Calculated properties

Crystal & Space group & Method & Remark & Result & observed \\
\hline
NaSr2Ta5O10 & P21/m & HSE06 hybrid DFT & - & computed minimum direct energy gap 2.20 eV & - \\
RaBa3(PF6)8 & Amm2 & HSE06+D3 & - & computed minimum direct energy gap 9.59 eV; density 3.38 g/cm³ & - \\
monoclinic KVO₂(SO₄)·3H₂O & P2₁ & HSE06 hybrid DFT & - & computed minimum direct energy gap 4.67 eV & - \\
tetragonal gallium orthotantalate (GaTaO₄) & I4₁md & HSEsol & - & computed minimum direct energy gap 4.02 eV; computed energy gap including spin-orbit interaction 4.01 eV; density 8.20 g/cm³; energy relative to competing phases 41 meV/atom & GaTaO4 (P2/c): band gap 4.61 eV (powder, diffuse reflectance) \\
Ni-stabilized beta''-alumina (Al₁₀NiNa₂O₁₇) & - & HSE06 hybrid DFT & - & computed minimum direct energy gap 4.92 eV & - \\
monoclinic AlCsGeO₄ & P2₁ & r²SCAN0 & - & computed minimum direct energy gap 6.78 eV; computed energy gap including spin-orbit interaction 6.78 eV; density 4.12 g/cm³; energy relative to competing phases 14 meV/atom & - \\
TlCdO(OH)2F & P21 & HSE06+D3 & - & computed minimum direct energy gap 2.33 eV; computed energy gap including spin-orbit interaction 2.28 eV; density 7.16 g/cm³; energy relative to competing phases 5 meV/atom & - \\
Pb3ZrO8 & P2/c & HSE06 hybrid DFT & - & computed minimum direct energy gap 1.70 eV; density 8.79 g/cm³ & - \\
hexagonal ScB₃C₃ & P-62m & r2SCAN meta-GGA & - & computed minimum direct energy gap 0.80 eV & - \\
A-type gadolinium sesquioxide & - & HSE06 hybrid DFT & - & computed minimum direct energy gap 5.85 eV & Gd2O3 (C2/m): optical gap 5.1 eV (roughly, at an unstated temperature, by electron energy-loss spectroscopy, on a thinned polycrystal) \\
orthorhombic AlBe₂SbTe₂ & Pmmm & HSE06 hybrid DFT & - & computed minimum direct energy gap 0.90 eV; computed energy gap including spin-orbit interaction 0.76 eV & - \\
monoclinic LiSbO₂ & C2/c & optB86b-vdW & - & computed minimum direct energy gap 2.04 eV & - \\
monoclinic Al₂Co₃O₆ & C2/m & r²SCAN+U & - & computed minimum direct energy gap 2.60 eV & - \\
rhombohedral SnIn₈Cd₂Se₃S₁₃ & R3m & HSE06 hybrid DFT & - & computed minimum direct energy gap 1.08 eV & - \\
hexagonal CuTmO₂ & P6₃/mmc & HSE06 hybrid DFT & 4f levels left out & computed minimum direct energy gap 4.07 eV & - \\
rhombohedral GaGeSe & R-3m & HSE06 hybrid DFT & - & computed minimum direct energy gap 0.94 eV; computed energy gap including spin-orbit interaction 0.90 eV & - \\